First-principles data

Crystal, Symmetry, System, Theory, Remark, CBM depth below vacuum [eV], lab value
HfZr₂TiS₈, "Amm2, No. 38", "freestanding sheet, 2 layers", HSE06 hybrid DFT, doubtful, 5.26, -
Cs₂SnBr₂I₄ (110) surface, "Imm2, No. 44", 20.6 Å film, DFT (PBE), -, 5.11, -
HfSnO₄ (100) surface, "Cmmm, No. 65", 10.1 Å film, HSE06@PBE, -, 5.53, -
TiSnO4, Cmmm, "(010) surface, 10.1 Å film", SCAN, -, 5.57, -
3R-MoTe2, R3m, "sheet, 3 layers", rSCAN, doubtful, 4.05, "MoTe2 (P63/mmc): electron affinity = 4.14 eV (film, 5.6 nm, UPS valence edge combined with the Tauc gap)"
AlBN2, P3m1, "(11-20) surface, 5.7 Å film", DFT (PBEsol), -, 2.81, -
wurtzite ZnO, P63mc, "(10-10) surface, 11.2 Å film", HSE06@PBE, -, 4.77, electron affinity = 4.6 eV ((10-10) face)
ZnSnAsP (010) surface, "Cc, No. 9", 12.2 Å film, r²SCAN+rVV10, -, 4.49, -
SnSi3, P3m1, "(11-20) surface, 6.1 Å film, hydrogen-capped", HSE03, -, 2.94, -
beta-SiC (110) surface, -, "6.2 Å film, hydrogen-capped", optB88-vdW, -, 2.77, -
beta-Ga₂O₃ (100) surface, -, 6.0 Å film, PBE+D4, -, 4.78, "electron affinity = 4 eV (single crystal, (100) face, photoemission spectroscopy)"
BiSbSeTe₂, -, "Sb_Bi⁰ center in a sheet, 35-atom cell", SCAN, -, 4.57, -